First-principles data

rhombohedral intermetallic Sc4AgCu2Zn (space group No. 166); PET-MAD-S 1.6 (machine-learned potential); bulk modulus: 79 GPa
orthorhombic intermetallic Ba2Ca2LiZn (space group No. 38); r²SCAN; density of states within about 0.2 eV of the Fermi level: 0.937 states/eV per atom
rhombohedral NaGeP (space group No. 160); GGA-PBEsol; lowest optical phonon at the zone centre (negative if imaginary): 104.8 cm⁻¹
tetragonal calcium iridium aluminum silicide (CaIrAl4Si2) (space group No. 123), shear strain of +2.4% between the [100] and [001] directions; HSE06; density of states within about 0.2 eV of the Fermi level: 0.141 states/eV per atom
rhombohedral intermetallic Mn3Fe2Pd2 (space group No. 160), in the Mn3Fe2Co2 lattice; LDA; density of states within about 0.2 eV of the Fermi level: 1.326 states/eV per atom
tetragonal intermetallic MgTaPd6 (space group No. 123); OFR2; formation energy: -0.54 eV/atom
VF3 (space group Pm-3m); r²SCAN; volume: 14.3 Å³/atom; vs lab value: VF3 (R-3c): volume = 12.95 Å³/atom (diffraction)
cubic intermetallic Ta11NbCr4 (space group No. 221), under uniaxial strain of +2% in the [111] direction; WC; density of states within about 0.4 eV of the Fermi level: 1.238 states/eV per atom